Simulation summary

formula	symmetry	case	experiment	functional	cell volume per atom [Å³/atom]
Fe₆Ga₂N	No. 123	(001) in-plane biaxial strain of +1.6%	-	SevenNet-l3i5 (machine-learned potential)	11.3
C₂₈H₂₂O₂S₄	No. 14	0.5 GPa	C28H22O2S4 (P21/c) at ambient pressure: volume 10.96 Å³/atom (173 K, diffraction)	r²SCAN+rVV10	10.1
silver cyanide	No. 160	-	-	vdW-DF-C09	15.5
CoCuAl	No. 107	uniaxially strained by -0.75% along [100]	-	r²SCAN	11.5